First-principles data

ordered Cd0.5Zn0.5S (No. 156) (-3% biaxial strain in the (11-20) plane) was studied in PBE, where its volume equals 23 A^3/atom.
Within PBEsol, PtZrS4 (No. 10) (-4.5% uniaxial strain along [010]) (remark: doubtful) is found to have a hole effective mass (harmonic mean over directions) of 0.564 m_0.
Within PBE, ZnP3 (No. 166) is found to have a volume of 17 A^3/atom.
In experiments on unstrained V4SrCs2O12 (P4/mmm), the volume is 18.41 Å³/atom (diffraction). Within r²SCAN, V4SrCs2O12 (No. 123) (-3% uniaxial strain along [001]) is found to have a volume of 18 A^3/atom.
Within r2SCAN+D3(BJ)-ATM, ordered Mg0.5Zn0.5O (No. 160) (-1.2% biaxial strain in the (0001) plane) is found to have a conduction-band effective mass of 0.28 m_0.
Experimentally, Bi2Cs3Br9 (P-3m1) has a band gap of 2.59 eV (undoped). Within HSE06@PBE, Bi2Cs3Br9 perovskite is found to have a calculated smallest direct gap of 3.133 eV.
In experiments on TiO2 (C2/m), a = 12.197, b = 3.754, c = 6.535 Å (on the paper's own axes). In experiments on unstrained TiO2 (TiO2(B), monoclinic, C2/m), the density is 3.73 g/cm³. Within PBE, bronze-phase TiO2 (+3.6% uniaxial strain along [010]) is found to have a lattice parameter a of 12.13 Å, a b lattice parameter of 3.895 Å, a c of 6.566 Å, a density of 3.571 g/cc, a mean nearest-neighbor separation of 1.881 Å and a d_min(O–first shell) of 1.780 Å.
V2AlC MAX phase (P63/mmc) (-1.2% uniaxial strain along [11-20]) was studied in r²SCAN, where its DOS near EF (about ±0.2 eV) equals 0.534 states/eV per atom, its energy relative to the unstrained structure equals 1.645 meV per atom and its longitudinal stress in uniaxial tension (+) or compression (−) equals -3.775 GPa.
YSc2N3 (I4/mmm) was studied in r²SCAN (remark: doubtful), where its conduction-band effective mass equals 0.23 m_0.
PbVCSn (No. 25) was studied in PBE+D3(BJ), where its volume equals 21 A^3/atom.
Within PBE, FeVBC (No. 62) is found to have a formation energy per atom of -0.2 eV/atom.
AlScO3 perovskite was studied in B3LYP, where its calculated smallest direct gap equals 6.838 eV.